First-principles data

- wolframite-type zinc molybdenum oxide, As-for-Zn substitution, 1 in 4: hybrid DFT (HSE06) (remark: doubtful: differences from other cells or methods may come from unequal k-meshes, smearings or other settings) maximum local spin moment 0.488 μ_B
- ilmenite NiTiO3 (space group R-3), (11-20) surface, 7.5 Å film: r²SCAN+rVV10 (remark: not the ground state) maximum local spin moment 1.669 μ_B
- CsCoF3 (11-20) (space group #194), 9.3 Å film: hybrid DFT (HSE06) maximum local spin moment 2.727 μ_B
- antarcticite (CaH12O6Cl2), N-for-O substitution (3-fold site), 1 in 12: DFT (r2SCAN) (remark: doubtful: the result may have an error that comes from the set-up or the analysis) maximum local spin moment 0.318 μ_B
- SrNi4O8 (space group #166): HLE16 maximum local spin moment 1.523 μ_B
- EuCd2Sb2 (space group #164): hybrid DFT (HSE06) maximum local spin moment 6.984 μ_B
- MnAlSi (010) (space group #62), 4.5 Å film: DFT (r2SCAN) maximum local spin moment 3.222 μ_B
- La2NiTiO6 (11-20) (space group #148), 5.6 Å film: HISS (remark: not the ground state) maximum local spin moment 1.725 μ_B
- nickel(II) metavanadate (space group #38): HSEsol maximum local spin moment 1.728 μ_B
- Al26TeP27 (space group F-43m): DFT (PBEsol) (remark: doubtful) maximum local spin moment 0.033 μ_B
- manganese gallium oxide (space group #82): DFT (PBEsol) maximum local spin moment 4.090 μ_B; vs expt.: MnGa2O4 (spinel, Fd-3m): ordered moment = 3.6 μB (for Mn, Mn2+ on tetrahedral A sites, neutron diffraction)
- Y3NiAlS7 (space group P63), P substituting for S (site 3 of 3), 1 in 14: DFT (PBEsol) maximum local spin moment 0.917 μ_B
- ordered GaP0.75As0.25 (space group #160), neutral Ga vacancy (site 5 of 8), 48-atom cell: DFT (r2SCAN) maximum local spin moment 0.372 μ_B
- dittmarite-type KH2NiPO5 (100), 8.3 Å film: HISS maximum local spin moment 1.785 μ_B
- VCu3O6 (space group #36): HSEsol maximum local spin moment 0.751 μ_B
- NaCrSe2 (space group R3m), (11-20) surface, 3.7 Å film: HSE03 maximum local spin moment 3.290 μ_B
- TiClI2 (space group Cmcm), neutral I vacancy, 32-atom cell: r²SCAN+D3(BJ) maximum local spin moment 1.059 μ_B
- scheelite-type strontium molybdate(VI) (space group #88), vanadium-for-Sr substitution, 1 in 8: DFT (PBEsol) (remark: doubtful: two programs disagree under PBEsol) maximum local spin moment 2.013 μ_B
- BaVAs2O8 (100) (space group #12), 8.2 Å film: HSE12s maximum local spin moment 0.261 μ_B
- CsMnTe2 (space group #2): MS1 maximum local spin moment 3.899 μ_B
- wolframite nickel tungsten oxide: DFT (PBEsol) maximum local spin moment 1.506 μ_B; vs expt.: ordered moment = 2.25 μB (for Ni, by neutron diffraction, on a single crystal)
- Sr2Fe2OS2F2 (space group #139), neutral interstitial O, 36-atom cell: hybrid DFT (HSE06) maximum local spin moment 3.558 μ_B
- LiFeCl4 (100) (space group #82), 11.1 Å film: DFT (PBEsol) maximum local spin moment 3.670 μ_B
- perovskite YTiO3: HLE17 maximum local spin moment 0.906 μ_B; vs expt.: ordered moment = 0.77 μB (powder, for Ti, low temperature, neutron diffraction)
- FeBi2F8 (110) (space group #12), 11.5 Å film: DFT (PBEsol) maximum local spin moment 3.432 μ_B
- Cs4RuO4 (space group #87): DFT (PBEsol) (remark: not the ground state) maximum local spin moment 1.048 μ_B
- IrCo3Al4 (space group #123): DFT (PBEsol) maximum local spin moment 0.007 μ_B, spin polarization P close to the Fermi level 1.33 %
- MoVS3Te (space group #156): hybrid DFT (HSE06) maximum local spin moment 1.352 μ_B
- Tl2ReCl6 (111) (space group #225), 16.9 Å film: DFT (r2SCAN) (remark: not the ground state) maximum local spin moment 2.037 μ_B
- CuNi2TeO6 (space group #146): DFT (r2SCAN) (remark: doubtful) maximum local spin moment 1.654 μ_B
- BaVF6 (11-20) (space group #166), 3.7 Å film: r²SCAN+rVV10 maximum local spin moment 0.833 μ_B
- CsRbMgCrH6 (space group #156): hybrid DFT (HSE06) (remark: doubtful: two programs disagree under PBEsol) maximum local spin moment 1.596 μ_B